Calculated properties

compound, space group, case, functional, remark, highest optical phonon frequency at Γ [1/cm], lab value
ordered Si0.5Ge0.5, P3m1, "(0001) in-plane biaxial strain of +3.6%, no out-of-plane cell relaxation", PET-OMAD-S (machine-learned potential), without LO-TO splitting, 430, "Si0.5Ge0.5 (diamond-type random alloy, Fd-3m): highest zone-centre phonon = 490 cm⁻¹ (film, 300 K, Raman scattering)"
Al2NiCo, P4/mmm, under 4 GPa, r²SCAN, without LO-TO splitting, 408, -
SnSiO4, P-6m2, -, rigid-ion Morse (force field), without LO-TO splitting, 1046, -
anatase (TiO2), -, "+2% strain along the [110] axis, no transverse cell relaxation", PET-OMat-S+D3(BJ) (machine-learned potential), without LO-TO splitting, 596, "unstrained TiO2 (anatase, I41/amd): highest zone-centre phonon = 639 cm⁻¹ (powder, Raman)"
CdZnS2, P-4m2, -3% uniaxial strain along [100], Stillinger-Weber (force field), without LO-TO splitting, 457, -
Ti3GeO8, C2, -, GGA-PBEsol, without LO-TO splitting, 1017, -
Al2CO, R3m, in the Ga2CO lattice, SevenNet-l3i5 (machine-learned potential), without LO-TO splitting, 728, -
ordered Mg0.5Zn0.5Se, P3m1, "(0001) biaxial strain, ε = -0.8%", PET-MAD-S 1.6 (machine-learned potential), without LO-TO splitting, 299, -
AlGa2As2P, I-4m2, -, PBE+D3, without LO-TO splitting, 387, -
SnPbBa2O6, Fm-3m, -, GGA-PBE, without LO-TO splitting, 659, -
Ti2WHfSi4, Pm, -, PET-MAD-S 1.6 (machine-learned potential), without LO-TO splitting, 454, -
VTa2C3, P-6, -, vdW-DF-cx, without LO-TO splitting, 817, -